Formula	Space group	Case	Theory	Remark	Result	lab value
SnHgS2	P-3m1	-	PET-MAD-S 1.6 (machine-learned potential)	-	shear modulus (Hill average) 8.10 GPa; Young's modulus (Hill average) 21.46 GPa; elastic constant C11 80.10 GPa; elastic constant C12 26.98 GPa; elastic constant C13 2.14 GPa; elastic constant C33 17.67 GPa	-
intermetallic Ta8Al	I4/mmm	-	DFT-PBEsol	without LO-TO splitting	highest zone-center phonon 300 cm-1	-
MnGeO3	Pmma	-	r²SCAN+rVV10	not the ground state	lowest optical phonon at the zone centre (negative if imaginary) -30.45 cm⁻¹	-
ZrTiN2	P4/mmm	-	PBEsol+DMFT	-	calculated band gap 0.00 eV	-
Mg3PbTeSSe2	Cm	-	DFT-PBEsol	-	mean electronic relative permittivity 6.494; long-wavelength refractive index (mean over directions) 2.548	-
intermetallic BaMgCu2	R3m	-	DFT-r2SCAN	-	lattice constant a 4.339 Å; lattice constant c 18.61 Å; density 4.741 g/cm³; mean distance to the nearest neighbour 2.771 Å	-
Mg2HgZn5Se8	P3m1	-	SG4	-	formation energy -0.68 eV/atom	-
Na4SeS	P4/mmm	-	PET-OMAD-S (machine-learned potential)	-	bulk modulus 25 GPa	-
Heusler InPd2Zr	-	-	MS-B86bl	-	volume 17.8 Å³/atom	-
Pb3MgSnTe5 (lead magnesium tin telluride)	R3m	-	DFT-r2SCAN	-	volume 32.7 Å³/atom	-
Ti2TaNbN4 (titanium tantalum niobium nitride)	I4/mmm	-	DFT-PBEsol	-	elastic constant C33 729.3 GPa; elastic constant C44 125.8 GPa; Poisson's ratio (Hill average) 0.271; longitudinal speed of sound in a polycrystal 7.933 km/s; transverse speed of sound in a polycrystal 4.446 km/s; elastic Debye temperature 685.1 K	-
D022 ZrAl3	I4/mmm	-	HISS	without LO-TO splitting	highest zone-center phonon 354 cm-1	-
BaSrPtCl (barium strontium platinum chloride)	P21/m	-	optB88-vdW	doubtful: it includes the strain energy of another functional's geometry	formation energy -1.55 eV/atom	-
t-HfO2	-	-	vdW-DF3-opt1	-	calculated smallest direct gap 4.724 eV	HfO2 (monoclinic, P21/c): smallest direct gap 5.61 eV (powder, 300 K, diffuse reflectance)
CaRu2Al3	P4/mmm	-	PET-OMAD-S (machine-learned potential)	-	elastic constant C44 74.77 GPa; Poisson's ratio (Hill average) 0.227; longitudinal speed of sound in a polycrystal 6.032 km/s; transverse speed of sound in a polycrystal 3.584 km/s; elastic Debye temperature 467.9 K	-
intermetallic PtCu2Al4	Cmmm	-	DFT-PBEsol	-	bulk modulus 138 GPa	-
PdK2F3Br	Amm2	-	DFT-PBEsol	-	formation energy -1.94 eV/atom	-
CaSn2As (calcium tin arsenide)	P4/mmm	cell parameters taken from CaSn2Sb	DFT-r2SCAN	without LO-TO splitting	highest zone-center phonon 162 cm-1	-
Ac2AsH2Br	P-3m1	-	TM	-	volume 22.4 Å³/atom	-
Y2Ni2Te	P-6m2	-	SevenNet-0 (machine-learned potential)	-	elastic constant C44 31.28 GPa; Poisson's ratio (Hill average) 0.329; longitudinal speed of sound in a polycrystal 3.994 km/s; transverse speed of sound in a polycrystal 2.017 km/s; elastic Debye temperature 238.8 K	-
Zr4HfS3Se7	P3m1	uniaxial strain ε = +1% along [11-20]	HSE06+D3(BJ)	-	calculated smallest direct gap 1.577 eV	-
HgCu2GeTe2SSe	Cm	uniaxial strain ε = +2.4% along [001]	PET-MAD-S 1.6 (machine-learned potential)	-	volume 25.3 Å³/atom	-
LaZrNbO6 (lanthanum zirconium niobium oxide)	P312	-	DFT-r2SCAN	-	static dielectric constant 30.0	-
Tl2CdZnF6 (thallium cadmium zinc fluoride)	P4/mmm	(001) biaxial strain, ε = +2.4%	DFT-PBEsol	-	volume 16.0 Å³/atom	-